1. SbFeO3 (space group R3c), no spin: DFT-LDA a 5.325 Å, unit-cell parameter c 12.63 Å, mass density 7.245 g/cm^3, ⟨d_NN⟩ 1.957 Å
2. V4CN3 (space group Cmmm, No. 65), lattice fixed to that of Nb4CN3: DFT (PBEsol) density of states within about 0.2 eV of the Fermi energy 0.938 states/eV per atom
3. Ge5C3 (space group P3m1, No. 156): revTPSS (remark: doubtful: it includes the strain energy of another functional's geometry) ΔH_f 1.04 eV per atom
4. NbSSe, freestanding sheet, strained +1% along both in-plane axes: r2SCAN meta-GGA theoretical electronic band gap 0.00 eV
5. CsRbPtCl6 (space group F-43m, No. 216), pressure: 2 GPa: DFT (PBE) electron effective mass 0.72 mₑ
6. MgSiO3 (space group Cm, No. 8): SevenNet-l3i5+D3(BJ) (machine-learned potential) ΔH_f -2.56 eV per atom; vs experimental value: MgSiO3 (enstatite, Pbca): formation enthalpy -1549 kJ/mol, or -3.2109 eV/atom (298 K)
7. SrTi2SnO6 (space group R32, No. 155): HSE06 hybrid DFT theoretical electronic band gap 2.26 eV
8. KFe2Hg9 (space group P6/mmm, No. 191): MACE-MPA-0 (machine-learned potential) elastic modulus C44 11.14 GPa
9. MgFeF4 (space group Cmmm, No. 65): PBE+U (remark: without LO-TO splitting) highest Γ-point phonon frequency 487 cm-1
10. ordered Mg0.5Cd0.5Cl2, freestanding sheet: HSE06 hybrid DFT electron affinity 3.00 eV
11. MgO (space group F-43m, No. 216): DFT-LDA theoretical electronic band gap 3.71 eV; vs experimental value: MgO (Fm-3m): band gap 7.8 eV
12. GaB3N2As2 (space group P3m1, No. 156): GFN1-xTB (tight binding) lowest q = 0 optical phonon frequency ν_opt (minus sign if imaginary) -104.8 cm-1
13. TiRuO3 (space group R3c, No. 161), pressure: 7.5 GPa: r2SCAN meta-GGA electron effective mass 1.29 mₑ
14. ScInSiGeO7 (space group C2), C2 order with 0% unlike pairs: r2SCAN meta-GGA ΔH_f -2.66 eV per atom
15. Ag2AlBZrO6 (space group R3m): DFT (PBE) electron effective mass 0.36 mₑ
16. Zr2Si3C3Sn2 (space group P3m1), at 6 GPa: r2SCAN meta-GGA relative volume change -4.586 %
17. InCu3O2 (space group R-3m, No. 166), (0001)-plane biaxial strain: +0.8%: PET-OMAD-S (machine-learned potential) atomic volume 15.4 Å³/atom
18. La2ScAlO6 (space group I4/m): MACE-MPA-0 (machine-learned potential) ΔH_f -3.55 eV per atom
19. paraelectric LiNbO3 (space group R-3c), at 8 GPa: PET-OMAD-S (machine-learned potential) atomic volume 10.1 Å³/atom; vs experimental value: LiNbO3 (R-3c) at ambient pressure: volume 10.29 Å³/atom (diffraction)
20. Li2SrTaNbO7 (space group Cmcm): DFT (PBEsol) ΔH_f -2.84 eV per atom
21. SrY2CoO5 (space group Immm, No. 71), (001)-plane biaxial strain: -1.2%: DFT (PBEsol) largest O–ligand distance in the first coordination shell 2.349 Å, strain along the (001) plane normal 0.764 %
22. ordered In0.5Ga0.5S0.5Se0.5, freestanding sheet, strained +0.75% along both in-plane axes: HSE06@PBE theoretical electronic band gap 2.19 eV
23. A15 Ta3Sn, (001)-plane biaxial strain: +1.2%: DFT (PBEsol) density of states within about 0.2 eV of the Fermi energy 1.111 states/eV per atom, strain energy 4.156 meV/atom, mean in-plane normal stress in the tension-positive convention 3.723 GPa
24. ordered ZnGe0.5Si0.5N2 (space group Pc, No. 7): DFT (PBE) theoretical lowest direct bandgap 2.473 eV
25. NbRuCoNi (space group Pmmm, No. 47): DFT (PBEsol) atomic volume 12.6 Å³/atom
26. CrTiCN (space group Cm, No. 8), (001)-plane biaxial strain: +1%: DFT (PBEsol) atomic volume 9.1 Å³/atom
27. Mn2InCrO5 (space group P63/mmc, No. 194): PBE+U a 3.430 Å, unit-cell parameter c 23.16 Å
28. ReSb4 (space group P-1, No. 2), (100)-plane biaxial strain: +1%: DFT (PBEsol) a 6.317 Å, lattice parameter b 7.123 Å, unit-cell parameter c 7.170 Å, mass density 8.472 g/cm^3, ⟨d_NN⟩ 2.654 Å, minimum first-shell distance around Re 2.630 Å
29. ZrWC2 (space group P-6m2, No. 187), (0001)-plane biaxial strain: +2.4%: DFT (PBEsol) atomic volume 12.0 Å³/atom
30. 4H-ZnSe: DFT (PBE) lowest q = 0 optical phonon frequency ν_opt (minus sign if imaginary) 44.30 cm-1
31. SrHfSb2S2 (space group P4mm, No. 99): PET-OMat-S (machine-learned potential) atomic volume 24.7 Å³/atom
32. CoNiCu2 (space group Pmm2, No. 25), +1.5% strain along [001], no Poisson relaxation: DFT-LDA density of states within about 0.2 eV of the Fermi energy 1.120 states/eV per atom, average band velocity magnitude at E_F 2.379 10⁵ m/s, spin polarization ratio near the Fermi energy -64.59 %, maximum site-projected spin moment 1.661 Bohr magnetons